DFT results

formula	space group	case	theory	remark	result	measured
beta-aluminum titanate	-	Al-site In, 1 in 12	r2SCAN	doubtful: the cell isn't fully relaxed	substitution energy E_sub 4.6 eV	-
MgCu₄P₂	-	thin (001)-oriented layer, about 9 Å thick (on the ordered crystal's own axes)	HSE06	doubtful: this k-mesh is coarse for a metal	E_vac − EF 5.1 eV	-
BaSrSnO4	Cmcm	-	PBEsol+D3	doubtful: it includes the strain energy of another functional's geometry	ΔHf -2.7 eV/atom	-
AuAg₄	-	thin (101̄1)-oriented layer, about 10 Å thick ({733} on the underlying cubic axes), with Cu for the outermost Ag	PBEsol	-	average nearest-neighbor distance 2.726 angstrom; vertical distance between the top and bottom atoms 8.390 angstrom; first-neighbor distance from a substitutional site to the film's host atoms 2.592 angstrom	-
GaTaO4	Pbcn	(010) surface, 11.6 Å film	r2SCAN	-	ionization energy 7.3 eV	-
potassium permanganate (KMnO₄)	-	thin (001)-oriented layer, about 11 Å thick	HISS	-	calculated bandgap energy 3.7 eV	-
rhombohedral Ag₃SnSe₃	#148	-	vdW-DF	-	electronic density of states near the Fermi level (within about 0.4 eV) 0.334 states/eV per atom	-
Dy3PdIn5	P-62m	-	MACE-MPA-0 (machine-learned potential)	-	elastic stiffness constant C44 49.39 GPa; maximum zone-centre phonon frequency ω_max of the modelled cell 145.5 cm⁻¹; Poisson's ratio (Hill) 0.264; longitudinal sound velocity vl (polycrystalline) 3.482 km/s; transverse wave speed cT in a polycrystalline solid 1.973 km/s; θD^el 224.7 K	-
orthorhombic NiPS	#29	neutral S vacancy defect, 24-atom cell, from the pure elements	optB88-vdW	doubtful: it includes the strain energy of another functional's geometry	formation energy E_f 2.2 eV	-
AlB2-type uranium diboride	-	-	PET-OMat-S (machine-learned potential)	-	average volume per atom 11 Å³ per atom	volume = 11.28 Å³/atom (diffraction)
Au5CuSn6	P-31m	(11-20) surface, 3.7 Å film	r2SCAN	-	E_vac − EF 4.4 eV	-
rhombohedral AlBiS₂	#166	-	PBEsol	-	average volume per atom 22 Å³ per atom	-
hexagonal ZrPd₆Si₄	#187	Pd-site Zn (4-fold site), 1 in 18	r2SCAN	-	unit-cell edge length a 7.132 angstrom; lattice parameter c 3.736 angstrom; mean dopant-site bond length (CN = 4) 2.489 angstrom; relative variation of the volume per atom -0.007 %	-
RuRhZnSn	F-43m	-	vdW-DF-cx	-	electronic density of states near the Fermi level (within about 0.4 eV) 0.366 states/eV per atom	-
Hf3TaO	R-3m	-	r2SCAN	-	unit-cell edge length a 6.257 angstrom; lattice parameter c 7.669 angstrom; density 14.03 g/cm³; average nearest-neighbor distance 2.396 angstrom; avg. distance from Ta to its 12 NNs 3.129 angstrom	-
trigonal LaIrSbO₆	#149	O-site N, 1 in 18	SCAN+rVV10	-	electronic density of states near the Fermi level (within about 0.4 eV) 0.206 states/eV per atom; spin polarization P close to the Fermi level -36.64 %; total spin magnetic moment of the cell 2 μ_B; maximum site-projected spin moment 0.645 μ_B	-